Task: estimate the PBEsol result for Fe3PtPd4 (No. 123).
Answer: density of states within about 0.2 eV of the Fermi level 0.804 states/eV per atom, spin polarisation near the Fermi level -53.81 % and largest spin moment on one atom 3.042 μB

Q: What does LDA give for NbWCr2N2 (No. 129) (+1.5% biaxial strain parallel to (100))?
A: The volume is 10.8 Å³ per atom.

Task: estimate the LDA result for 1T-hafnium(IV) selenide.
Answer: volume 23.2 Å³ per atom

Task: estimate the LDA result for PbRuO4 (No. 65) (pressure: 4 GPa).
Answer: net moment 0.00 μB per atom

Q: What does PBEsol give for TiNbNO3 (P21) (on the lattice of ZrNbNO3)?
A: The mean distance to the nearest neighbour is 1.943 Å and the mean distance from the Ti site to its 7 nearest neighbours is 2.127 Å.

Measurements on HgSe (F-43m) find a volume of 27.98 Å³/atom (diffraction).
Task: estimate the PBEsol result for NaCl-type mercury(II) selenide.
Answer: volume 22.9 Å³ per atom

Task: estimate the GFN1-xTB (tight binding) result for ZrV4N5 (No. 139).
Answer: volume 8.7 Å³ per atom

Experiment gives InAs (F-43m) a highest zone-centre phonon of 216.3 cm⁻¹ (Raman line scan).
Q: What does PBEsol give for InAs (indium monoarsenide) (No. 205) (remark: without LO-TO splitting)?
A: The top optical phonon is 214 cm⁻¹.

Q: What does HSEsol give for LaCN (No. 12)?
A: The computed band gap is 0.89 eV.

Task: estimate the r²SCAN result for TaNb5N6 (No. 44).
Answer: longest distance from Ta to its first shell of neighbours 2.223 Å

Task: estimate the r²SCAN result for SrSn2 (P6/mmm) (on the lattice of SrGa2).
Answer: mean distance to the nearest neighbour 2.809 Å and mean distance from the Sn site to its 3 nearest neighbours 2.487 Å

Q: What does GFN1-xTB (tight binding) give for ordered Ge0.4Si0.6 (No. 160) (+2.4% biaxial strain parallel to (0001))?
A: The volume is 23.6 Å³ per atom.

Q: What does LDA give for Nb3TiO8 (No. 12) (remark: doubtful)?
A: The largest spin moment on one atom is 0.000 μB.

Q: What does r²SCAN give for Al4HfZrC5 (No. 160) (+0.75% biaxial strain parallel to (0001))?
A: The lattice constant a is 3.353 Å, the lattice constant c is 40.77 Å, the density is 5.495 g/cm³, the mean distance to the nearest neighbour is 2.089 Å, the shortest distance from Hf to its first shell of neighbours is 2.339 Å and the longest distance from Hf to its first shell of neighbours is 2.367 Å.

Task: estimate the rigid-ion Morse (force field) result for Sr2ZrSnO6 (No. 25) (remark: doubtful).
Answer: bulk modulus 168 GPa

Task: estimate the r2SCAN+D3(BJ)-ATM result for SnSi5C6 (No. 156) ([0001] axis strained uniaxially by -3%).
Answer: computed smallest direct gap 2.751 eV